First-principles data

According to DFT (LDA), SnGeTe2 (space group Cm) has a cell volume per atom of 27.9 A^3/atom.
At the DFT-PBEsol level, WZ indium monoarsenide (+2% equibiaxial strain in (0001), other strain components zero) shows a lowest zone-center optical phonon frequency (negative if imaginary) of 39.73 1/cm.
At the DFT-PBE level, Cs2CaZnBr6 (space group Fm-3m) shows a formation energy from the elements of -1.67 eV atom⁻¹.
According to revPBE, Ca3Zn4As4 (space group Immm) has a DOS near E_F (about ±0.4 eV) of 0.169 states/eV per atom.
According to DFT-PBE, LiLa4AuO8 (space group Cmmm) (+4.5% uniaxial strain along [001]) has a CBM effective mass of 1.21 m0.
According to revPBE, HgSnN2 (space group R3m) (uniaxial strain ε = +2.4% along [11-20]) has a cell volume per atom of 17.7 A^3/atom.
At the rSCAN level, Ge4SSeTe2 (space group Pm) shows a calculated direct gap E_g,dir of 0.359 eV.
According to PET-MAD-S 1.6+D3(BJ) (machine-learned potential), PtS2 (platinum disulphide) (space group P-3m1) (uniaxial strain ε = -0.8% along [1-100]) (remark: doubtful: it relaxed to a cell whose proportions differ from the given one's by over 8%) has a cell volume per atom of 18.5 A^3/atom. Experiment gives unstrained PtS2 (P-3m1) a volume of 18.26 Å³/atom (diffraction).
At the SevenNet-l3i5 (machine-learned potential) level, PdIr3GeSi3 (space group Pm) shows a bulk modulus B_0 of 164 GPa.
At the GW (G0W0@LDA) level, zinc-blende BeS (space group F-43m) (-3% uniaxial strain along [001], other dimensions held) shows a calculated direct gap E_g,dir of 7.249 eV.
At the DFT-PBE level, InAl4P3As2 (space group R3m) shows a lattice constant a of 4.019 Å, a unit-cell edge length c of 49.24 Å, a ρ of 3.366 g/cm^3, a mean distance to the closest neighbouring atom of 2.418 Å, a shortest As–neighbor distance in the first coordination shell of 2.467 Å and a longest As–X distance (X = first-shell neighbor) of 2.659 Å.
According to DFT-PBE, NdGa (space group Cmcm) (+2% equibiaxial strain in (010), other strain components zero) has a DOS near E_F (about ±0.2 eV) of 2.483 states/eV per atom, a Fermi-surface average of v_F of 1.118 10⁵ m/s, a spin polarization ratio near the Fermi energy of 52.83 %, a largest atomic spin magnetic moment of 3.155 μB, an elastic strain energy of 5.306 meV per atom and a mean in-plane stress σ_∥ (positive = tensile) of 1.687 GPa.
At the WC level, La2AuAgSb4 (space group P-4m2) shows a DOS near E_F (about ±0.2 eV) of 0.277 states/eV per atom.
At the DFT-PBEsol level, SrIn2Ag (space group P4/mmm) (uniaxial strain ε = +1.5% along [100]) shows a unit-cell edge length c of 7.889 Å, a ρ of 7.110 g/cm^3, a mean distance to the closest neighbouring atom of 3.087 Å, a shortest Sr–neighbor distance in the first coordination shell of 3.442 Å, a longest Sr–X distance (X = first-shell neighbor) of 3.944 Å and a strain averaged over the two transverse directions of -0.412 %.
At the DFT-PBEsol level, Pb7Bi4Se13 (space group C2/m) (uniaxial strain ε = -1% along [100]) shows a cell volume per atom of 28.5 A^3/atom. As measured, unstrained Pb7Bi4Se13 (C2/m) has a volume of 28.43 Å³/atom (100 K, diffraction).
According to DFT-PBE, ordered Sn0.6Ge0.2Si0.2 (space group R3m) has a cell volume per atom of 30.4 A^3/atom.
At the PET-OMAD-S (machine-learned potential) level, Al4PAs3 (space group Pm) shows a bulk modulus B_0 of 71 GPa.
At the DFT-PBE level, MnWO4 (manganese tungsten oxide) (space group Cmmm) (magnetic ordering: ferromagnetic) shows a DOS near E_F (about ±0.4 eV) of 0.348 states/eV per atom, a spin polarization ratio near the Fermi energy of 29.52 % and a largest atomic spin magnetic moment of 3.520 μB. Experiment gives MnWO4 (P2/c) an ordered moment of 4.6 μB (for Mn, at a low temperature, by neutron powder diffraction, on a polycrystal).
According to DFT-PBE, CdZnSeTe (space group I-4m2) has a cell volume per atom of 29.7 A^3/atom.
At the SCAN level, Hf2SSe2Te (space group P3m1) (P3m1 configuration, 30% heteroatomic pairs) (remark: doubtful: it includes the strain energy of another functional's geometry) shows a formation energy from the elements of -1.39 eV atom⁻¹.
At the DFT-PBEsol level, Cd3S2Se (space group P2/m) (remark: doubtful) shows a DOS near E_F (about ±0.4 eV) of 0.110 states/eV per atom.
According to DFT-PBEsol, MoFe2Al (space group Fm-3m) (lattice parameters set to CrFe2Al values) has a DOS near E_F (about ±0.2 eV) of 0.821 states/eV per atom, a Fermi-surface average of v_F of 2.133 10⁵ m/s, a spin polarization ratio near the Fermi energy of 71.46 %, a Voigt–Reuss–Hill shear modulus of 107.1 GPa, a Young's modulus (Voigt–Reuss–Hill average) of 292.8 GPa and a stiffness matrix element C11 of 439.8 GPa.
According to MACE-MPA-0 (machine-learned potential), ZrNbSi2 (space group Pm) (remark: without LO-TO splitting) has a highest Γ-point phonon frequency of 385 1/cm.
According to GFN1-xTB (tight binding), In2AlGaN4 (space group P3m1) (-0.8% uniaxial strain along [11-20]) has an elastic strain energy of 0.300 meV per atom and a uniaxial normal stress (compression negative) of -0.807 GPa.
At the MACE-MPA-0 (machine-learned potential) level, In3P2Sb (space group I-4m2) shows a cell volume per atom of 29.6 A^3/atom.
At the DFT-PBE level, ordered NiGe0.25Si0.75 (space group Pm) shows an average of the 10 shortest interatomic distances from the Ni site of 2.518 Å.
At the PBE+D3(BJ) level, ordered WS0.75Se1.25 (space group P3m1) (+2% equibiaxial strain in (0001), other strain components zero) shows a hole effective mass (harmonic mean over directions) of 0.839 m0, an elastic strain energy of 11.60 meV per atom and a mean in-plane stress σ_∥ (positive = tensile) of 4.831 GPa.
According to PET-OMAD-S (machine-learned potential), Ba3Si2 (space group P43212) has a lowest zone-center optical phonon frequency (negative if imaginary) of 31.94 1/cm.
At the PET-OMAD-S (machine-learned potential) level, In2GaAlS6 (space group P-6m2) (remark: without LO-TO splitting) shows a highest Γ-point phonon frequency of 444 1/cm.
According to PET-OMat-S (machine-learned potential), cubic perovskite SrVO3 ((110) plane strained biaxially by -1%) has a cell volume per atom of 11.8 A^3/atom. Measurements on unstrained SrVO3 (Pm-3m) find a volume of 11.32 Å³/atom (diffraction).
According to DFT-PBEsol, Be12Ta (space group I4/mmm) (+4.5% biaxial strain in the (100) plane) has a DOS near E_F (about ±0.4 eV) of 0.200 states/eV per atom and a mean in-plane stress σ_∥ (positive = tensile) of 13.80 GPa.
At the PBE+D3(BJ) level, ordered Sn0.2Si0.8C (space group I-4) (at 12 GPa) shows a calculated direct gap E_g,dir of 2.298 eV.